DFT results

| crystal | symmetry | case | functional | remark | result | experiment |
|---|---|---|---|---|---|---|
| Li$_2$K$_2$SeTe | P4mm | - | r2SCAN meta-GGA | - | electron effective mass 0.29 m_e | - |
| GeSi$_7$ | Cm | -0.8% biaxial strain in the (001) plane | GW (G0W0 from r2SCAN) | - | calculated smallest direct gap 1.551 eV | - |
| NiRh$_2$ScB | P4/mmm | - | DFT-LDA | - | volume 13 Å³/atom | - |
| FeCr2S4 | C2/m | at 12 GPa | r2SCAN-L | - | volume 13 Å³/atom | FeCr2S4 (Fd-3m) at ambient pressure: volume 17.83 Å³/atom (diffraction) |
| Lu$_2$SrS$_2$H$_4$ | I4/mmm | +1% uniaxial strain along [100], other dimensions held | HSE06 hybrid DFT | without LO-TO splitting | highest zone-center phonon 1124 cm-1 | - |
| MgHg2Zn3S6 | Cm | - | r2SCAN meta-GGA | - | hole mass (harmonic mean over directions) 0.456 m_e | - |
| LuCaS$_2$ | R$\bar{3}$m | - | PET-OMat-S (machine-learned potential) | - | lowest optical phonon at the zone centre (negative if imaginary) 141.9 cm⁻¹ | - |
| Ga$_4$Re$_3$MnSi$_4$ | I4mm | - | PBEsol+DMFT | - | largest lasting moment of a d shell in the paramagnet 0.092 μB; largest instantaneous moment of a d shell 1.761 μB; mass enhancement of the quasiparticles 1.091 | - |
| CrSi2-type TaGe$_2$ | - | - | r2SCAN meta-GGA | - | lattice constant a 4.967 Å; lattice constant c 6.751 Å; density 11.27 g/cm³; mean distance to the nearest neighbour 2.662 Å; shortest distance from Ge to its first shell of neighbours 2.655 Å; longest distance from Ge to its first shell of neighbours 2.893 Å | a = 4.948 Å (CrSi2 type), density 11.28 g/cm³ (CrSi2 type, pycnometric) |
| Ru$_5$Ti | Cmmm | - | LDA (VWN) | - | calculated band gap 0.0 eV | - |
| Cu2GaAlOSe3 | P1 | - | DFT (PBEsol) | - | shear modulus (Hill average) 28.80 GPa; Young's modulus (Hill average) 76.43 GPa; Poisson's ratio (Hill average) 0.327; longitudinal speed of sound in a polycrystal 4.542 km/s; transverse speed of sound in a polycrystal 2.304 km/s; elastic Debye temperature 292.1 K | - |
| Heusler InNi$_2$Ti | - | - | DFT (PBEsol) | - | volume 14 Å³/atom | - |